We ran r²SCAN on Hg2SbZr in I-4m2, #119 and found that its bulk modulus is 91 GPa.
We ran PET-OMat-S (machine-learned potential) on CoGeIrMn in F-43m, #216 and found that its bulk modulus is 186 GPa.
We ran r²SCAN on Ni2Si2Zn in C2/m, #12 and found that its bulk modulus is 139 GPa.
When CuNi4Pt3 in I4/mmm, #139 is calculated with rVV10, the bulk modulus is 195 GPa.
When YCu2Al3 in P6/mmm is calculated with PBEsol, the bulk modulus is 108 GPa.
We ran PBEsol on KSbSr in P63/mmc, #194 and found that its bulk modulus is 27 GPa.
We ran HISS on AsBrSr2 in R-3m, #166 (lattice fixed to that of Sr2AsCl) and found that its bulk modulus is 38 GPa.
When AlAsIn2P2 in Cm, #8 (lattice fixed to that of In2GaP2As) is calculated with r²SCAN, the bulk modulus is 71 GPa.
We ran SevenNet-0 (machine-learned potential) on Ru4SnZn3 in I4/mmm, #139 and found that its bulk modulus is 176 GPa.
When C2Nb3 in P4/mbm, #127 is calculated with PBEsol, the bulk modulus is 278 GPa.
We ran LDA on half-Heusler PbPdZr (remark: doubtful: the cell isn't fully relaxed) and found that its bulk modulus is 133 GPa.
When AlCo2V in P4/mmm, #123 is calculated with MACE-MPA-0 (machine-learned potential), the bulk modulus is 182 GPa.
We ran PBEsol on Ag3Cu3Ga2 in Pmmm, #47 and found that its bulk modulus is 127 GPa.
When RhPdAs in P4/nmm is calculated with PBEsol, the bulk modulus is 182 GPa.
When Mg3Zn4Te7 in Cm (on the lattice of Cd3Zn4Te7) is calculated with r²SCAN, the bulk modulus is 41 GPa.
When CdPb5Se3Te3 in P3m1, #156 is calculated with MACE-MPA-0 (machine-learned potential), the bulk modulus is 43 GPa.
When Hf3Sn in Pm-3m is calculated with MACE-MPA-0 (machine-learned potential), the bulk modulus is 126 GPa.
When Cs2AlH5 in P4/mmm is calculated with SevenNet-l3i5 (machine-learned potential), the bulk modulus is 17 GPa.
When Al3FeMn2 in P4/mmm, #123 is calculated with PET-OMat-S (machine-learned potential), the bulk modulus is 122 GPa.
We ran r2SCAN+D3(BJ) on As2Te3 in C2/m, #12 (remark: doubtful: a label or description may not fit the structure that was computed) and found that its bulk modulus is 35 GPa. When As2Te3 (R-3m) is measured, the bulk modulus is 37 GPa (295 K, synchrotron powder XRD in a diamond anvil cell).
We ran PET-OMat-S (machine-learned potential) on Al2GaSb3 in P3m1, #156 and found that its bulk modulus is 46 GPa.
When CdI2O2Sr2 in C2/m, #12 is calculated with r²SCAN, the bulk modulus is 34 GPa.
When Cd2SiTe4 in I-42m, #121 is calculated with r²SCAN, the bulk modulus is 26 GPa.
We ran SevenNet-0 (machine-learned potential) on Ga7N6Sb in R3m, #160 and found that its bulk modulus is 92 GPa.
We ran MACE-MPA-0 (machine-learned potential) on BaIrO6Rh in P-31m, #162 and found that its bulk modulus is 79 GPa.
We ran PET-OMAD-S (machine-learned potential) on HgLi2Se4Si in Aem2, #39 and found that its bulk modulus is 34 GPa.
When Bi2SbZr in Cmc21, #36 is calculated with r²SCAN, the bulk modulus is 69 GPa.
When Pd3Al in Pm-3m (on the lattice of Pd3Sn) is calculated with BEEF-vdW, the bulk modulus is 83 GPa.
We ran PET-OMat-S (machine-learned potential) on AgLiPbSe2 in P2/c, #13 and found that its bulk modulus is 30 GPa.
When rock-salt NZr is calculated with MACE-MPA-0 (machine-learned potential), the bulk modulus is 250 GPa. Experiment gives it a bulk modulus of 248 GPa.
When TlNiScF6 in P312 is calculated with CHGNet 0.3.0 (machine-learned potential), the bulk modulus is 31 GPa.
When GeLaNO2 in Pmma, #51 is calculated with MACE-MPA-0 (machine-learned potential), the bulk modulus is 165 GPa.